Compound	Symmetry	Case	Functional	Remark	Result	lab value
PbFCl-type BaFCl	-	(100) surface plane, slab thickness = 4.4 Å	HSE06@PBE	-	calculated min. direct gap 6.942 eV	-
orthorhombic tantalum tungsten nitride (TaWN2)	#44	neutral V_W center, vs. pure elements, 32 atoms/cell	LDA	doubtful: it includes the strain energy of another functional's geometry	E_f -1.10 eV	-
cubic Y4In3Cu intermetallic	#229	-	TPSS	doubtful: it includes the strain energy of another functional's geometry	formation energy referenced to the Pm-3m phases of YCu and YIn 34.45 meV/atom	-
LaCuOSe	P4/nmm	(100) surface, 8.0 Å film	r2SCAN	-	CBM depth below vacuum 1.88 eV	-
monoclinic SnGeSi4O12	#5	-	PBE	-	mean separation ⟨d⟩ between tin and its 4 closest neighbors 1.941 Å	-
trigonal Ru2Ir intermetallic	#164	(0001) surface plane, slab thickness = 6.6 Å	PBEsol	-	mean density of states in a window of roughly ±0.2 eV centred on EF 0.997 states/eV per atom	-
Ti7Nb3Si6	P-62m	-	r2SCAN	-	cell parameter a 7.484 Å; unit-cell edge length c 5.103 Å	-
rhombohedral PtCoOSe	#160	-	PET-OMAD-S (machine-learned potential)	without LO-TO splitting	highest phonon wavenumber at q = 0 (without LO–TO splitting) 663 cm-1	-
Sb2SeTe2	-	neutral Te vacancy in a sheet, 35-atom cell	PBE+D3(BJ)	doubtful	VBM depth below vacuum 4.47 eV	-
trigonal CdHgSSe	#156	(11-20) surface plane, slab thickness = 4.2 Å	LDA	-	γ_surf 0.32 J m-2	-
AgBi2S3Br	P21/m	(010) surface, 10.0 Å film	SevenNet-l3i5 (machine-learned potential)	-	γ_surf 0.27 J m-2	-
trigonal BeCd3S2Se2	#156	-	PBE0@PBE	-	calculated largest energy gap near the Fermi level 2.491 eV; calculated energy gap between occupied and unoccupied states 2.491 eV	-
Hf2Nb3WN6	P3m1	Zr substituting for W, 1 in 4	PBE	-	cell parameter a 3.020 Å; unit-cell edge length c 16.76 Å; ⟨d⟩ from the doped site to its 6 NNs 2.262 Å; change in cell volume per atom 0.566 %	-
AuAg3 intermetallic	-	slab cut parallel to the (0001) plane, thickness t ≈ 9 Å	PBE	doubtful	mean density of states in a window of roughly ±0.2 eV centred on EF 0.186 states/eV per atom	-
cubic zinc cadmium oxide (Zn3CdO4)	#215	-	vdW-DF	-	formation energy -1.55 eV/atom	-
tetragonal InAl2PAs2	#119	(100) surface plane, slab thickness = 10.1 Å	revTPSS	-	VBM depth below vacuum 5.17 eV	-
BiSbSeTe2	-	isolated sheet	PBE+D3(BJ)	-	CBM depth below vacuum 4.49 eV	-
trigonal Cd2HgSeTe2	#156	(11-20) surface plane, slab thickness = 6.8 Å	r2SCAN	-	γ_surf 0.25 J m-2	-
orthorhombic magnesium zinc sulfide (MgZn4S5)	#44	(100) surface plane, slab thickness = 7.6 Å	LDA	doubtful: it includes the strain energy of another functional's geometry	γ_surf 0.71 J m-2	-
trigonal lutetium scandium nitride (LuSc2N3)	#164	C_N center (next to 6 Sc), x_C = 16.7%	SCAN	-	mean density of states in a window of roughly ±0.4 eV centred on EF 0.162 states/eV per atom	-
trigonal NiRu2Al3 intermetallic	#164	-	r2SCAN	-	mean density of states in a window of roughly ±0.4 eV centred on EF 0.240 states/eV per atom	-
orthorhombic AgGaSeS	#24	-	LDA	-	mean atomic volume 21.8 Å3/atom	-
MnP-type NiSi	#62	(001) surface plane, slab thickness = 11.0 Å	revPBE	doubtful: it includes the strain energy of another functional's geometry	γ_surf 1.91 J m-2	-
hexagonal niobium selenide (NbSe2)	#194	isolated sheet, 1 ML	PBE+D3(BJ)	-	work function Φ 5.51 eV	NbSe2 (P63/mmc): work function 5.9 eV
orthorhombic hafnium tin oxide (HfSnO4)	#65	in-plane biaxial strain of +1.6%, (100)-oriented, i.e. {110} in the tetragonal setting	HSE06@PBE	-	calculated largest energy gap near the Fermi level 3.722 eV; calculated energy gap between occupied and unoccupied states 3.722 eV	-
monoclinic ZnPS3	#12	Cl_S center (site 1 of 2), 1-in-18 replacement	rev-vdW-DF2	-	cell parameter a 5.992 Å; b 10.48 Å; unit-cell edge length c 6.686 Å; change in cell volume per atom 1.255 %	-
altaite (PbTe)	-	Se_Te center, 1-in-16 replacement	HSE06@PBE	-	calculated largest energy gap near the Fermi level 0.890 eV; calculated energy gap between occupied and unoccupied states 0.890 eV	undoped PbTe (rock-salt, Fm-3m): band gap 0.3 eV
trigonal hafnium zirconium nitride (HfZrN2)	#156	Ti_Zr center (site 3 of 3), x_Ti = 11.1%	PBE	-	mean density of states in a window of roughly ±0.4 eV centred on EF 0.329 states/eV per atom	-
monoclinic MgAl5 intermetallic	#12	(010) surface plane, slab thickness = 4.4 Å	PBEsol	-	work function Φ 4.07 eV	-
trigonal InGa2AsSb2	#156	(11-20) surface plane, slab thickness = 4.4 Å	PBE	-	mean NN distance 2.585 Å; slab thickness between the outermost nuclei 3.171 Å; shortest interatomic distance d_min 2.446 Å	-
trigonal indium scandium nitride (InScN2)	#156	(11-20) surface plane, slab thickness = 5.3 Å	AM05	-	CBM depth below vacuum 3.17 eV	-
In5GaAl4P4As6	Pm	-	r2SCAN	-	electron band mass 0.10 m_0	-